Calculations on AlB₂N₂P in Imm2 (under biaxial strain of -3.6% in the (001) plane, other dimensions fixed) with PBE+D3(BJ) yield a theoretical band gap of 0.0 eV.
Calculations on Li2O in Pn-3m with DFT (PBE) yield a theoretical band gap of 2.7 eV. In experiments on Li2O (Fm-3m), the band gap is 8.0 eV.
With LAK, we obtain for Sn₆PbSi₃ in Cm (lattice fixed to that of Sn₆GeSi₃) a theoretical band gap of 0.3 eV.
Calculations on rutile GeO₂ in P4₂/mnm (uniaxial strain ∥ [001]: -1%) with GW (G0W0 from PBE) yield a theoretical band gap of 3.5 eV. In the lab, unstrained GeO2 (rutile, P42/mnm) shows a band gap of 4.6 eV.